Calculated properties

1. K2RbPS4 (No. 121): SOGGA calculated VBM–CBM gap 2.6 eV
2. SrPd3Au2 (P6/mmm): WC D(E) averaged from about 0.2 eV below to about 0.2 eV above EF 0.543 states/eV per atom
3. Ca3AlO (Pm-3m), -1% uniaxial strain along [110]: HSE03 (remark: doubtful: the k-mesh, or the interpolation on it, may be too coarse) E(ε) − E(0) 0.793 meV atom⁻¹, stress along the uniaxial loading direction (positive for tension) -1.097 GPa
4. PtIr2 (No. 164): PBEsol (remark: without LO-TO splitting) highest phonon wavenumber at q = 0 (without LO–TO splitting) 190 1/cm
5. HfNbC (No. 31): HSE03 D(E) averaged from about 0.2 eV below to about 0.2 eV above EF 0.327 states/eV per atom
6. CsSiS3 (No. 2), under uniaxial strain of +1.5% in the [100] direction, other dimensions fixed: r2SCAN (remark: without LO-TO splitting) highest phonon wavenumber at q = 0 (without LO–TO splitting) 554 1/cm
7. LuAgO (No. 129): BLYP D(E) averaged from about 0.2 eV below to about 0.2 eV above EF 0.187 states/eV per atom
8. Fr2MnCdBrCl5 (Cm): r2SCAN electron band mass 0.54 mₑ
9. HfSnO4 (I41/amd): PBEsol maximum zone-centre vibrational frequency of the computational cell 835.4 1/cm
10. RbSbO2 (No. 15): PBEsol volume per atom 21 Å^3/atom
11. Mg2HgZn2Se5 (No. 119), at 1.5 GPa: r2SCAN lowest ω_opt(Γ) (< 0 if imaginary) 23.53 1/cm, orientationally averaged electronic relative permittivity εr,∞ 6.028, n_avg (long-wavelength limit, mean over directions) 2.455
12. CaBiO3 (No. 146): PBEsol elastic stiffness constant C13 64.16 GPa, elastic stiffness constant C33 117.6 GPa, elastic stiffness constant C44 48.44 GPa, Poisson's ratio (Voigt–Reuss–Hill average) 0.308, longitudinal wave speed cL in a polycrystal 4.815 km/s, polycrystalline shear wave velocity 2.537 km/s
13. RbAg3Te2 (No. 164): r2SCAN+D4 heat of formation -0.4 eV/atom
14. HgGa2S2Se2 (C2), +1.5% shear strain between [100] and [010]: PBEsol (remark: doubtful) static relative permittivity 13
15. CuAl2-type FeGe2, [001] axis strained uniaxially by -0.8%: PBEsol+DMFT largest paramagnetic-state d-shell local moment at long times 0.929 Bohr magnetons, instantaneous d-shell moment (maximum over sites) 1.896 Bohr magnetons, m*/m_band 2.651
16. HfTa2W3 (Amm2): PET-MAD-S 1.6 (machine-learned potential) heat of formation 0.0 eV/atom
17. Ti3NbCu2 (No. 123): PBEsol (remark: without LO-TO splitting) highest phonon wavenumber at q = 0 (without LO–TO splitting) 260 1/cm
18. zinc-blende CdS: PBEsol+D3 volume per atom 24 Å^3/atom [measured: volume = 24.81 Å³/atom (diffraction)]
19. LaScCu2 (P4/mmm), on the lattice of LaScZn2: LDA D(E) averaged from about 0.2 eV below to about 0.2 eV above EF 1.032 states/eV per atom, Fermi-surface average of vF 3.362 10⁵ m/s
20. Cd3ZnSTe3 (No. 160): HSE06 calculated lowest direct bandgap 1.167 eV
21. TiV2SiC4 (No. 156): PET-OMAD-S (machine-learned potential) bulk elastic modulus 194 GPa
22. TiPt4Al3 (No. 139): r2SCAN heat of formation -1.0 eV/atom
23. FeRh2In (No. 123): N12 lowest ω_opt(Γ) (< 0 if imaginary) 136.6 1/cm
24. ordered Ga0.5Al0.5P (No. 10): r2SCAN heat of formation -0.4 eV/atom